Calculated properties

When Sb(Ca) in β-B4CaO7 (site fraction 1/4) is calculated with PBEsol, the calculated largest eigenvalue gap in the neighborhood of the Fermi level is 3.442 eV and the calculated HOMO-LUMO gap is 0.257 eV. We ran r2SCAN on Ag2KO4V (space group I-42m, No. 121) and found that its calculated largest eigenvalue gap in the neighborhood of the Fermi level is 1.547 eV and its calculated HOMO-LUMO gap is 1.547 eV. When Au(Bi) (site 2 of 2) in rhombohedral BaBiO3 (site fraction 1/6) is calculated with HISS (remark: doubtful), the calculated largest eigenvalue gap in the neighborhood of the Fermi level is 1.456 eV. We ran PBEsol on neutral Al(P) (next to 2 Al and 2 B) in ordered Ga0.5Al1.5BP3 (space group C2, No. 5) (periodic cell with 36 atoms) and found that its calculated largest eigenvalue gap in the neighborhood of the Fermi level is 0.286 eV and its calculated HOMO-LUMO gap is 0.286 eV. We ran DD-RSH-CAM on P(Sb) in BaBiMg2Sb (space group P3m1, No. 156) (site fraction 1/9) and found that its calculated largest eigenvalue gap in the neighborhood of the Fermi level is 1.265 eV and its calculated HOMO-LUMO gap is 1.265 eV. We ran r2SCAN on neutral V(O) (4-fold site) in BiNbO6Sr2 (space group R3, No. 146) (periodic cell with 30 atoms) and found that its calculated largest eigenvalue gap in the neighborhood of the Fermi level is 1.516 eV and its calculated HOMO-LUMO gap is 1.173 eV. We ran HSE06 on Sr7TaO8 (space group Fmm2) (close pair) and found that its calculated largest eigenvalue gap in the neighborhood of the Fermi level is 3.325 eV. We ran MGGAC on Te(As) in ordered In0.5Al0.5P0.75As0.25 (space group Fmm2, No. 42) (site fraction 1/4) and found that its calculated largest eigenvalue gap in the neighborhood of the Fermi level is 1.888 eV and its calculated HOMO-LUMO gap is 0.000 eV. When neutral V(Zn) (site 3 of 3) in ordered Mg0.5Cd0.125Zn0.375O (space group Pm, No. 6) (periodic cell with 32 atoms) is calculated with DD-RSH-CAM (remark: doubtful), the calculated largest eigenvalue gap in the neighborhood of the Fermi level is 2.942 eV and the calculated HOMO-LUMO gap is 2.942 eV. We ran GW (G0W0@r²SCAN) on neutral V(Te) (site 2 of 3) in ordered Mg0.25Cd0.75Se0.25Te0.75 (space group R3m, No. 160) (periodic cell with 32 atoms) and found that its calculated largest eigenvalue gap in the neighborhood of the Fermi level is 1.887 eV and its calculated HOMO-LUMO gap is 1.887 eV. We ran r2SCAN on Ag3Bi8CdS15 (space group P1, No. 1) (closely spaced dopants) and found that its calculated largest eigenvalue gap in the neighborhood of the Fermi level is 0.889 eV and its calculated HOMO-LUMO gap is 0.000 eV. When Cr(Ga) in Ga2Se2Te (space group I41md, No. 109) (site fraction 1/16) is calculated with HSE06, the calculated largest eigenvalue gap in the neighborhood of the Fermi level is 1.201 eV, the calculated HOMO-LUMO gap is 1.201 eV, the total spin moment m_s of the cell is 3 μ_B and the largest local magnetic moment (spin contribution) is 3.224 μ_B. When Sb(Zn) in ordered Mg0.5Hg0.25Zn0.25S (space group I-42m, No. 121) (site fraction 1/5) is calculated with HSE06, the calculated largest eigenvalue gap in the neighborhood of the Fermi level is 1.869 eV and the largest local magnetic moment (spin contribution) is 0.058 μ_B. When AlAsGa2P2 (space group P3m1, No. 156) is calculated with PBEsol, the calculated largest eigenvalue gap in the neighborhood of the Fermi level is 1.211 eV and the calculated HOMO-LUMO gap is 1.211 eV. When undoped Cu2S3Si (Cc) is measured, the band gap is 2.56 eV (powder). We ran HSE06 on Br(S) (next to 3 Cu and 1 Si) in Cu2S3Si (space group Cmc21, No. 36) (site fraction 1/18) and found that its calculated largest eigenvalue gap in the neighborhood of the Fermi level is 0.956 eV, its calculated HOMO-LUMO gap is 0.956 eV, its total spin moment m_s of the cell is 1 μ_B and its largest local magnetic moment (spin contribution) is 0.202 μ_B. We ran HSE06 on BiMnNbO5 (space group P1, No. 1) and found that its calculated largest eigenvalue gap in the neighborhood of the Fermi level is 3.884 eV, its calculated HOMO-LUMO gap is 3.884 eV and its largest local magnetic moment (spin contribution) is 4.386 μ_B. When Si substituting for N in La5NO2S4 (space group P-1) (1 in 4) is calculated with HISS (remark: doubtful), the calculated largest eigenvalue gap in the neighborhood of the Fermi level is 1.070 eV. We ran HSE06 on ordered Zr0.75Ti0.25O2 (space group Cmmm, No. 65) and found that its calculated largest eigenvalue gap in the neighborhood of the Fermi level is 4.225 eV and its calculated HOMO-LUMO gap is 4.225 eV. We ran HISS on O12Ru2Y5 (space group C2/m, No. 12) and found that its calculated largest eigenvalue gap in the neighborhood of the Fermi level is 2.330 eV, its calculated HOMO-LUMO gap is 2.330 eV and its largest local magnetic moment (spin contribution) is 1.625 μ_B. When N(O) (site 1 of 3) in double perovskite AlCa2O6Ta (site fraction 1/24) is calculated with PBEsol, the calculated largest eigenvalue gap in the neighborhood of the Fermi level is 3.187 eV and the calculated HOMO-LUMO gap is 0.358 eV. When HfSnSe4 (space group P-3m1) is calculated with PBEsol, the calculated largest eigenvalue gap in the neighborhood of the Fermi level is 0.448 eV and the calculated HOMO-LUMO gap is 0.448 eV. We ran HISS on CdSnPAs (space group I212121) and found that its calculated largest eigenvalue gap in the neighborhood of the Fermi level is 1.149 eV and its calculated HOMO-LUMO gap is 1.149 eV. When OPb (litharge (α, tetragonal), P4/nmm) is measured, the band gap is 1.9 eV. We ran rVV10 on OPb (space group P63mc, No. 186) and found that its calculated largest eigenvalue gap in the neighborhood of the Fermi level is 1.526 eV and its calculated HOMO-LUMO gap is 1.526 eV. We ran r2SCAN on neutral V(K) in Ag2KSbSe4 (space group I-42m, No. 121) (periodic cell with 32 atoms) (remark: doubtful: the result may have an error that comes from the set-up or the analysis) and found that its calculated largest eigenvalue gap in the neighborhood of the Fermi level is 0.364 eV. When neutral V(Cd) (next to 6 Te) in ordered Pb3CdSe0.5Te3.5 (space group Pm, No. 6) (periodic cell with 32 atoms) is calculated with HSE06, the calculated largest eigenvalue gap in the neighborhood of the Fermi level is 0.938 eV. As measured, InSe (P63/mmc) has a band gap of 1.34 eV (as the energy of the lowest free exciton, at 17 K, by optical absorption, on a single crystal). We ran HSE06 on beta-InSe and found that its calculated largest eigenvalue gap in the neighborhood of the Fermi level is 1.260 eV and its calculated HOMO-LUMO gap is 1.260 eV. When MgO2 (Pa-3) is measured, the optical gap is 4.41 eV (nanostructure, UV-Vis absorption). When Zr(Mg) in MgO2 (space group Pa-3, No. 205) (site fraction 1/8) is calculated with PBE0, the calculated largest eigenvalue gap in the neighborhood of the Fermi level is 4.708 eV and the calculated HOMO-LUMO gap is 4.708 eV. We ran HSE06 on neutral O(i) in LaMnO6Sb (space group P312, No. 149) (periodic cell with 27 atoms) and found that its calculated largest eigenvalue gap in the neighborhood of the Fermi level is 3.496 eV, its calculated HOMO-LUMO gap is 3.496 eV, its total spin moment m_s of the cell is 9 μ_B and its largest local magnetic moment (spin contribution) is 2.735 μ_B. We ran PBEsol on O8Si2SnZn2 (space group C2/m, No. 12) and found that its calculated largest eigenvalue gap in the neighborhood of the Fermi level is 1.615 eV and its calculated HOMO-LUMO gap is 1.615 eV. We ran HSE06 on P(Ge) (next to 3 Si and 1 Sn) in Ge2Si7Sn3 (space group Pm, No. 6) (site fraction 1/8) and found that its calculated largest eigenvalue gap in the neighborhood of the Fermi level is 0.697 eV and its calculated HOMO-LUMO gap is 0.000 eV. When C3N6Sc2 (space group R-3c, No. 167) is calculated with BEEF-vdW, the calculated largest eigenvalue gap in the neighborhood of the Fermi level is 3.340 eV and the calculated HOMO-LUMO gap is 3.340 eV. We ran LDA on a neutral Cs vacancy in CsRbHgSn (space group Amm2) (32-atom cell) and found that its calculated largest eigenvalue gap in the neighborhood of the Fermi level is 0.248 eV and its calculated HOMO-LUMO gap is 0.000 eV.